1. YIr2Si2 in I4/mmm, Vac_Y^{×} defect, relative to the pure elements, supercell of 25 atoms: PET-MAD-S 1.6 (machine-learned potential) formation energy E_f 4.18 eV
2. Ge2Sb4SeTe7 in Cm: r²SCAN+rVV10 V/N 30.5 Å3/atom
3. AgAlTe2 in I-42d, Ge substituting for Al, 1 in 10: PET-OMat-S (machine-learned potential) ΔE_sub 1.46 eV
4. Ge5C in Imm2, (100) slab, 3.8-Å-thick slab: RPBE calculated smallest valence-to-conduction band gap at the same k-point 0.947 eV
5. WMoN2 in P3m1, Vac_W^{×} defect (site 1 of 2), supercell of 32 atoms: r²SCAN average DOS within approximately ±0.4 eV of the Fermi level 0.338 states/eV per atom
6. Sc2GaAlO6 in R3, Vac_Sc^{×} defect (site 1 of 2), supercell of 40 atoms: r²SCAN+D3(BJ) net μ_spin per cell 3 Bohr magnetons, largest atomic spin magnetic moment 0.602 Bohr magnetons
7. V2MnGaO6 in R3: GGA-PBEsol total magnetic moment per atom 0.80 Bohr magnetons per atom
8. hcp Ni in P63/mmc: GGA-PBE average DOS within approximately ±0.2 eV of the Fermi level 1.948 states/eV per atom, mean magnitude of the group velocity on the Fermi surface 2.188 10⁵ m/s, spin polarization ratio near the Fermi energy -82.91 %, largest atomic spin magnetic moment 0.650 Bohr magnetons; vs expt.: Ni (Fm-3m): ordered moment = 0.6 μB (for Ni, reduced to saturation at 0 K)